Simulation summary

formula; space group; system; expt.; theory; remark; result
B2 CoAl; Pm-3m; (110) surface, 7.9 Å film; -; DFT (LDA); -; E_vac − EF 5.12 eV
ordered CdHf0.5Zr0.5O3; R3, rhombohedral; neutral Zr antisite on the Cd site (ZrCd) (site 2 of 2), 30-site supercell, all Δμ = 0 relative to the elemental phases; -; SevenNet-l3i5 (machine-learned potential); -; E_f -3.03 eV
ordered Ta1.5Nb1.5P2N; P1, triclinic; -; -; DFT (PBEsol); -; formation energy per atom -0.89 eV per atom
moncheite (PtTe2); -; (10-10) facet, 7.0 Å slab; PtTe2 (1T, P-3m1): work function = 4.65 eV (single crystal, (001) face, ultraviolet photoelectron spectroscopy); DFT (PBEsol); -; E_vac − EF 4.87 eV
KMo2AgC2; P-6m2, hexagonal; Pt atom occupying an Ag lattice site (PtAg), substitution level 1/4; -; DFT (PBEsol); doubtful: it includes the strain energy of another functional's geometry; substitutional energy -0.78 eV
Sr2PdO3; -; (001) slab, thickness of about 13 Å, with substitution of the outermost Sr by Ca; -; DFT (PBEsol); -; E_vac − E_CBM 3.20 eV
B20 CoSi; P213, cubic; neutral Si vacancy (VSi), 32-atom supercell; -; WC; doubtful: the moment doesn't fit the electron count, so bands are partly filled on this k-mesh; "total magnetization of the cell 2.718 μ_B; max. atomic spin moment ms 0.248 μ_B"
(0001) ScAu3 surface; P63/mmc, hexagonal; 7.2 Å slab; -; DFT (PBE); -; γ_surf 1.01 J/m^2